Computed values

With DFT (PBE), we obtain for B2 PdCu in Pm-3m a mean Fermi speed of 3.892 10⁵ m/s.

With MACE-MPA-0 (machine-learned potential), we obtain for tetragonal tungsten trioxide in P4/ncc ((001) in-plane biaxial strain of +3.6%, no out-of-plane cell relaxation) a strain energy of 48.27 meV/atom and a mean biaxial stress (tension positive) of 15.40 GPa.

Calculations on WC-type molybdenum phosphide (ε_[11-20] = -1%, uniaxial) with DFT-LDA yield a computed bandgap of 0.00 eV. In the lab, unstrained MoP (P-6m2) shows a band gap of 0 eV (a metal, no gap).

Calculations on Fe5 Ni2 in C2/m with DFT (PBE) yield a heat of formation of 0.02 eV per atom.

With PET-OMat-S (machine-learned potential), we obtain for C1 Hf6 N5 in P-3m1 (ε_[1-100] = -1%, uniaxial) a strain energy of 1.236 meV/atom and an applied uniaxial stress (σ > 0 for tension) of -3.392 GPa.

Calculations on wurtzite gallium nitride with DFT (PBEsol) yield an arithmetic mean of the Voigt and Reuss shear moduli of 106.9 GPa, a Young's modulus E in the Hill approximation of 270.6 GPa, a c11 of 350.2 GPa, a c12 of 134.8 GPa and a c13 of 95.56 GPa. In the lab, it shows a shear modulus of 121 GPa (hexagonal, Voigt average of measured single-crystal stiffnesses), a Young's modulus of 287 GPa (wurtzite), a C11 of 390 GPa (298 K), a C12 of 145 GPa (wurtzite) and a C13 of 110 GPa (wurtzite, 298 K).

With MACE-MPA-0 (machine-learned potential), we obtain for In1 N2 Sc1 in R-3m (-4.5% [0001] uniaxial strain, lateral dimensions fixed) a strain energy of 22.72 meV/atom and an applied uniaxial stress (σ > 0 for tension) of -14.11 GPa.

Calculations on Br1 Mg2 Mo1 N2 in P-6m2 with PET-MAD-S 1.6 (machine-learned potential) yield a heat of formation of -0.70 eV per atom.

With DFT (PBEsol), we obtain for a sheet of Hf1 S1 Se1 (in-plane εxx = εyy = +0.8%) a strain energy of 1.303 meV/atom and an average in-plane stress (tensile positive) of 0.729 N/m.

With MACE-MPA-0 (machine-learned potential), we obtain for NaYIr5Ag5 in Cmm2 (at 9 GPa) a volume of 18.0 A^3/atom.

With PET-MAD-S 1.6 (machine-learned potential), we obtain for C1 Hf1 N1 Ti1 in R3m (ε_[11-20] = +0.5%, uniaxial) a strain energy of 0.275 meV/atom and an applied uniaxial stress (σ > 0 for tension) of 1.788 GPa.

With DFT (PBE), we obtain for Br1 Cl1 H4 Mn1 O2 in Cm (+1.5% [010] uniaxial strain, lateral dimensions fixed) a net magnetic moment μ of 0.56 Bohr magnetons per atom.

With DFT (PBEsol), we obtain for a sheet of Ge1 S1 Se1 (remark: doubtful) an ionisation energy of 5.58 eV.

With DFT (PBE), we obtain for WMoN2 in P-3m1 (+1.5% uniaxial strain along [0001]) a lattice parameter a of 2.842 Å, a c-axis length of 5.825 Å, a crystallographic density Dx of 12.55 g/cc, an average nearest-neighbor distance ⟨dNN⟩ of 2.190 Å, a minimum first-shell distance around N of 2.187 Å and a d_max from N to its first coordination shell of 2.200 Å.

Calculations on Ag2 Nb1 O6 Ta1 in R-3 (ε_[0001] = +1%, uniaxial) with DFT (PBEsol) yield a volume of 12.0 A^3/atom.

With DFT (PBE), we obtain for In (indium) in Im-3m a volume of 28.1 A^3/atom. Experimentally, In (I4/mmm) has a volume of 26.02 Å³/atom (diffraction).

Calculations on In2 P1 Sb1 in R3m (+4.5% [1-100]/[11-20] shear strain) with PET-MAD-S 1.6+D3(BJ) (machine-learned potential) yield a strain energy of 4.919 meV/atom and a σ_shear of 1.177 GPa.

With GFN1-xTB (tight binding), we obtain for fluorite-type cobalt disilicide in Fm-3m (remark: without LO-TO splitting) a maximum zone-center phonon frequency (no LO-TO splitting) of 336 cm-1.

Calculations on Ca1 Se2 in I4/mmm (+3% [001] uniaxial strain, lateral dimensions fixed) with rVV10 (remark: without LO-TO splitting) yield a maximum zone-center phonon frequency (no LO-TO splitting) of 234 cm-1.

Calculations on Sc3InGa2N6 in P3m1 (-2.4% biaxial strain in the (0001) plane) with r2SCAN meta-GGA yield an out-of-plane strain ε⊥ for the (0001) orientation of 1.095 %.

Calculations on TiO2 (titanium dioxide) in P4_2/nmc with r2SCAN meta-GGA yield a lowest q = 0 optical phonon frequency ν_opt (minus sign if imaginary) of -73.81 cm-1, a mean high-frequency relative permittivity of 7.084, a directionally averaged long-wavelength refractive index of 2.662 and a birefringence Δn (ne − no) of -0.426. As measured, TiO2 (phase not stated) has a refractive index of 2.9 (at 488 nm, 298 K). As measured, TiO2 (rutile, P42/mnm) has an electronic permittivity of 7.37 (weighted mean over directions) and a size of the birefringence of 0.287 (mean value).

Calculations on Nb1 O4 Zr1 in P2_12_12 with DFT (PBEsol) (remark: doubtful: it includes the strain energy of another functional's geometry) yield a heat of formation of -2.99 eV per atom.

With DFT (PBEsol), we obtain for Co3Sn2S2 in R-3m (spins ferromagnetic) a largest local spin magnetic moment μ_spin of 0.339 Bohr magnetons. Experiment gives Co3Sn2S2 (rhombohedral shandite, R-3m) an ordered moment of 0.3 μB (for Co, earlier transport measurements as cited).

Calculations on Cd1 Ni1 S2 in R3m with PET-OMat-S (machine-learned potential) yield a volume of 20.4 A^3/atom.